{"compound": "YCo2Ni", "space_group": "R-3m, no. 166", "method": "r²SCAN", "maximum integrated spin magnetization within an atomic sphere [Bohr magnetons]": 1.66, "energy difference E_non-AM − E_AM between the most stable non-altermagnetic and altermagnetic orders [meV per magnetic atom]": -224}
{"compound": "Sc6Ge2As3Te", "space_group": "C2/m, no. 12", "method": "r²SCAN", "average imaginary part of the interband relative permittivity (800–2500 nm)": 17}
{"compound": "EuPt2", "space_group": "Fd-3m, no. 227", "method": "r²SCAN", "magnetic moment on the europium atom [Bohr magnetons]": 6.82, "magnetic moment on the platinum atom [Bohr magnetons]": -0.04, "experimental value": "ordered moment = 7 μB (single crystal, for Eu, magnetization)"}
{"compound": "C24H16O4", "space_group": "C2, no. 5", "method": "HSE", "theoretical bandgap energy [eV]": 3.7}
{"compound": "C11H9N5O6", "space_group": "P-1, no. 2", "method": "r²SCAN+rVV10", "NN H–N separation [Å]": 1.01, "NN C–H separation [Å]": 1.08, "NN O–N separation [Å]": 1.22, "NN C–O separation [Å]": 1.25, "NN C–N separation [Å]": 1.31, "shortest C–C bond length [Å]": 1.37}
{"compound": "CaMo2O4", "space_group": "Fd-3m, no. 227", "method": "GW (G₀W₀@r²SCAN)", "theoretical bandgap energy [eV]": 2.7}
{"compound": "Nb13Au3", "space_group": "Pmmm", "method": "r²SCAN", "Nb-4d N(E_F) per eV per Nb atom": 1.10, "Au-5d N(E_F) per eV per Au atom": 0.25}
{"compound": "MgHF3", "space_group": "P21/m, no. 11", "method": "HSE", "theoretical min. direct gap [eV]": 9.57, "theoretical band gap with SOC [eV]": 9.57}
{"compound": "K2SnI2Br2", "space_group": "C2/m, no. 12", "method": "r²SCAN+SOC", "spin-orbit-induced spin splitting in the valence band [meV]": 0.00, "valence-band spin-splitting constant [eV Å]": 0.00, "spin-splitting energy ΔE (CB) [meV]": 0.00, "coefficient α of the linear-in-k spin splitting in the conduction band [eV Å]": 0.00}
{"compound": "Zr2CuAl4", "space_group": "Cmcm, no. 63", "method": "r²SCAN", "unscreened Drude ħω_p [eV]": 2.70, "lowest of the three principal unscreened plasma energies [eV]": 2.59, "energy of the lowest-lying plasmon [eV]": 16.08, "solar absorptance at zero transmittance [%]": 46, "fraction of daylight transmitted by a 10-nm-thick film [%]": 21, "hyperbolic spectral bandwidth Δ(ħω) [eV]": 0.00}
{"compound": "C4H2Cl2N4O2", "space_group": "C2/c, no. 15", "method": "r²SCAN+rVV10", "ΔH_f [eV atom⁻¹]": -0.1}
{"compound": "SrFe6Ge6", "space_group": "P6/mmm, no. 191", "method": "r²SCAN", "ω_p [eV]": 1.80, "rms electron group velocity at E_F [×10⁵ m/s]": 2.72, "ρλ [×10⁻¹⁶ Ω m²]": 43.4, "lowest free-carrier plasma energy [eV]": 1.62, "largest principal value of ω_p [eV]": 1.88, "resistivity–mean free path product along the best axis [×10⁻¹⁶ Ω m²]": 40.8}
{"compound": "Na6PtGe2", "space_group": "R-3m, no. 166", "method": "r²SCAN", "product of resistivity and electron mean free path along the least favourable axis [×10⁻¹⁶ Ω m²]": 137}
{"compound": "Ca2ScHfSb4", "space_group": "P2/m, no. 10", "method": "r²SCAN+rVV10", "V_zz(Sc) [×10²¹ V/m²]": -0.65, "EFG asymmetry parameter η at the Sc site": 0.65, "magnitude of C_Q(Sc) [MHz]": 3.48, "maximum scandium nuclear quadrupole resonance (NQR) frequency [MHz]": 0.713, "V_zz(Hf) [×10²¹ V/m²]": -3.63, "EFG asymmetry parameter η at the Hf site": 0.94}
{"compound": "Cu3Zn2Si", "space_group": "P63/mmc, no. 194", "method": "r²SCAN", "volume [Å3/atom]": 13}
{"compound": "LaCeCu2O2Se2", "space_group": "P4mm, no. 99", "method": "r²SCAN", "average atomic basin volume of lanthanum from Bader analysis [Å³]": 19.3, "average atomic basin volume of cerium from Bader analysis [Å³]": 18.7, "average atomic basin volume of copper from Bader analysis [Å³]": 13.7, "average atomic basin volume of oxygen from Bader analysis [Å³]": 12.9, "average atomic basin volume of selenium from Bader analysis [Å³]": 26.1}
{"compound": "La3Ir4P4", "space_group": "Immm", "method": "r²SCAN", "C_abs/V of a small sphere in water (400–700 nm) [μm²/μm³]": 10, "C_abs/V of a small sphere in water (700–1350 nm) [μm²/μm³]": 4.6}
{"compound": "CoZn3", "space_group": "P63/mmc, no. 194", "method": "r²SCAN", "ω_p [eV]": 3.65, "rms electron group velocity at E_F [×10⁵ m/s]": 4.07, "ρλ [×10⁻¹⁶ Ω m²]": 16.1, "lowest free-carrier plasma energy [eV]": 2.59, "largest principal value of ω_p [eV]": 4.07, "resistivity–mean free path product along the best axis [×10⁻¹⁶ Ω m²]": 13.2}
{"compound": "Y2Ti3Sn4", "space_group": "Pnma, no. 62", "method": "r²SCAN", "saturation magnetization [T]": 0.16, "spin polarization at E_F [%]": -4}
{"compound": "TlNbH2Cl8", "space_group": "P-1, no. 2", "method": "r²SCAN+rVV10", "thallium 6s occupation number per atom": 2.0, "occupied Tl 6s band centre relative to the VBM [eV]": -2.51, "thallium 6p occupation number per atom": 0.7, "niobium 4d occupation number per atom": 3.4, "hydrogen 1s occupation number per atom": 0.4, "occupied H 1s band centre relative to the VBM [eV]": -5.02}
{"compound": "Ca2AgO3", "space_group": "C2/m, no. 12", "method": "r²SCAN", "Pugh's ratio B/G": 1.85, "longitudinal wave velocity [km s⁻¹]": 6.19, "transverse acoustic velocity [km s⁻¹]": 3.47, "average acoustic velocity [km s⁻¹]": 3.86, "Debye temperature [K]": 483, "κ_ph,min [W/(m K)]": 1.3}
{"compound": "ScTiIrZn", "space_group": "F-43m, no. 216", "method": "r²SCAN", "λ_dip (reflectance) [nm]": 470, "reflectance at the dip [%]": 31}
{"compound": "Ni2In-type calcium fluoride", "method": "r²SCAN", "fluorine 2p occupation number per atom": 5.8, "occupied F 2p band centre relative to the VBM [eV]": -1.77}
{"compound": "ZrCoAu", "space_group": "Cmcm, no. 63", "method": "r²SCAN", "average Bader charge of Zr [e]": 1.67, "average Bader charge of Co [e]": -0.81, "average Bader charge of Au [e]": -0.85}